DFT results

formula; space group; system; functional; remark; result; expt.
Cr4ZrSe8; P-3m1, #164; ferromagnetically ordered; vdW-DF2; -; "density of states within about 0.4 eV of the Fermi energy 0.374 states/eV per atom; DOS spin polarization near E_F 58.76 %; maximum site-projected spin moment 2.786 μ_B"; -
ordered Al0.5Ga0.5N; R-3m, #166; -; HSE06 hybrid DFT; -; calculated VBM–CBM gap 3.80 eV; -
Ca4Ir2NiPtN4; Fmmm, #69; -; PET-OMat-S (machine-learned potential); -; heat of formation -0.70 eV atom⁻¹; -
TiSn3SSe7; Pm; -1.6% biaxial strain in the (001) plane; MGGAC; doubtful: so small a gap may close between the k-points; calculated VBM–CBM gap 0.07 eV; -
Rb2TiClBr5; I4mm, #107; -; HSE06 hybrid DFT; -; "calculated E_g (direct) 2.755 eV; median energy of optical excitations 8.602 eV"; -
MnPd; P4/mmm, #123; ε_biax = +3% in the (001) plane; PBEsol+SOC; not the ground state; calculated VBM–CBM gap 0.00 eV; -
SnMo3S7Te; P3m1; +3% shear strain between [1-100] and [0001]; DFT-LDA; -; calculated VBM–CBM gap 0.00 eV; -
MnN; I4/mmm; -2% biaxial strain in the (100) plane; DFT-LDA; -; "density of states within about 0.4 eV of the Fermi energy 0.782 states/eV per atom; maximum site-projected spin moment 2.484 μ_B"; unstrained MnN (θ, tetragonally distorted rocksalt, I4/mmm): ordered moment 3.3 μB (for Mn, 298 K, neutron powder diffraction)
SrCuMnGe2; F222, #22; I-4m2 ordered phase; HSE06 hybrid DFT; -; net magnetization 0.80 μ_B/atom; -
CaTaN2; I41/amd; -; MS0; -; density of states within about 0.2 eV of the Fermi energy 0.313 states/eV per atom; -
tetragonal CsPbBr3; -; -; PET-MAD-S 1.6 (machine-learned potential); -; average volume per atom 40.7 Å^3/atom; CsPbBr3 (Pnma): volume 39.66 Å³/atom (293 K, diffraction)
Rh3Co4Ni; Pm, #6; -; SevenNet-l3i5 (machine-learned potential); -; heat of formation 0.02 eV atom⁻¹; -
Te; R-3, #148; at p = 1.5 GPa; rev-vdW-DF2; doubtful: the gap is so narrow that the bands may be crossed or inverted; calculated E_g (direct) 0.289 eV; Te (hexagonal, P3121) at ambient pressure: band gap 0.33 eV
Ca4PdS6; R-3c; -; DFT-LDA; doubtful; hole eff. mass (directional harmonic avg.) 0.639 mₑ; -
Lu3O; P63/mcm; -; DFT (PBEsol); -; density of states within about 0.2 eV of the Fermi energy 0.930 states/eV per atom; -
YFe2Ge2; I4/mmm, #139; at the lattice parameters of YPt2Ge2; r²SCAN+rVV10; -; net magnetization 1.05 μ_B/atom; -
Ba2MnSeO6; P4/mmm; -; DFT (PBEsol); "not the ground state; without LO-TO splitting"; ω_max(Γ) 461 cm⁻¹; -
MnAl; P4/mmm, #123; moments aligned ↑↑↓; r2SCAN meta-GGA; doubtful; energy difference ΔE with respect to the FM-initialised solution 41.65 meV per Mn atom; -
CCl3F3Si; C2/m, #12; at p = 6 GPa; optB88-vdW; without LO-TO splitting; ω_max(Γ) 1181 cm⁻¹; -
InSbS3; P3m1, #156; -; MACE-MPA-0+D3(BJ) (machine-learned potential); -; average volume per atom 23.1 Å^3/atom; -
V2TaC2; C2/c, #15; -; DFT (PBEsol); -; lowest q = 0 optical phonon frequency ν_opt (minus sign if imaginary) 146.9 cm⁻¹; -
SnGe3Si10; R3m, #160; -; DFT (PBEsol); -; average volume per atom 21.4 Å^3/atom; -
FeGaSi; C2/m, #12; -; r2SCAN meta-GGA; -; net magnetization 0.21 μ_B/atom; -
ordered Hf0.5Zr0.5OSe; Pmm2, #25; at p = 6 GPa; DFT (PBEsol); without LO-TO splitting; ω_max(Γ) 544 cm⁻¹; -